Formula	Symmetry	Case	Theory	Remark	Result	observed
Ba2Nb2O7	Cmc21	La on Ba's site, site 4a at 0 0.2 0.43	r2SCAN with HSE06 band edges	further charges may be stable	unpaired electron count at charge +1 0.00; unpaired electron count at charge 0 1	-
Ba(AsF6)F	P-1	K on Ba's site	r2SCAN with HSE06 band edges	-	zero-phonon transition energy for electron capture by the q = 0 defect 4.83 eV; relaxation energy for electron capture in charge state 0 2.99 eV; avg. phonon energy (e⁻ capture at q = 0) 44 meV; lower bound to the Huang-Rhys S factor for electron capture at a centre in charge state 0 68.4; classical ΔE_b for nonradiative electron capture at charge 0 0.28 eV; E_em (radiative e⁻ capture, initial charge 0) 1.84 eV	-
Ti5CuSb2	I4/mcm	(100) surface, ending in Ti over Sb	DFT-r2SCAN	-	specific surface energy 1.38 J m⁻²	-
Sm5Ir2	C2/c, monoclinic	(110) surface, Sm termination above Ir	DFT-r2SCAN	-	Sm surface-atom displacement along the outward normal, referenced to the slab center -0.33 angstrom	-
zinc-blende ZnS	F-43m	Si on S's site	r2SCAN with HSE06 band edges	-	unpaired electron count at charge +4 0.00; unpaired electron count at charge +3 1; unpaired electron count at charge +2 0.00; unpaired electron count at charge 0 2; unpaired electron count at charge -1 1; unpaired electron count at charge -2 0.00	-
V2Te9	C2/c, monoclinic	(010) surface, 3 Te termination above 2 Te	r2SCAN+rVV10	-	specific surface energy 0.17 J m⁻²	-
Zr4NiP	P4/mcc, tetragonal	(101) surface, 2 Zr termination above NiP	DFT-r2SCAN	-	specific surface energy 1.80 J m⁻²	-
C6H4Cl2CuN2S	P2_1/m, monoclinic	(001) surface, 2 H termination above half a layer of C and C2H2, from the bulk band edges	r2SCAN+rVV10	-	ionization potential (IP) 5.26 eV	-
CuBSeS	I2_12_12_1, orthorhombic	(011) surface, S termination above B, from the bulk band edges	DFT-HSE06	-	ionization potential (IP) 6.05 eV	-
C6H5O7PSSn2	P-1, triclinic	-	r2SCAN+rVV10	-	atomic volume 12.4 Å³ per atom	volume = 12.98 Å³/atom (293 K, diffraction)
marcasite FeTe2	Pnnm	(010) surface, ending in Te over Fe, from the bulk band edges	DFT-HSE06	-	CBM depth below vacuum 3.69 eV	-
Sr2NdTaO6	P21/c	Nd vacancy, in the growth that favours it most	r2SCAN with HSE06 band edges	-	formation energy with the Fermi level at midgap 0.62 eV	-
alpha-Ge3N4	-	-	DFT-r2SCAN	-	d_NN(Ge–N) 1.82 angstrom	-
SrCo2Ge2	I4/mmm, tetragonal	(103) surface, Co termination above Ge	DFT-r2SCAN	-	mean of the two principal surface stresses (tension positive) -0.1 N/m	-
HfZrO4	I4_1md, tetragonal	(103) surface, 2 O termination above HfZr (out of Hf3Zr), 2 O, 2 O and 2 O, from the bulk band edges	DFT-r2SCAN	-	CBM depth below vacuum 3.46 eV	-
Sb2OSe2	C2/m	-	r2SCAN+rVV10	-	atomic volume 23.9 Å³ per atom	-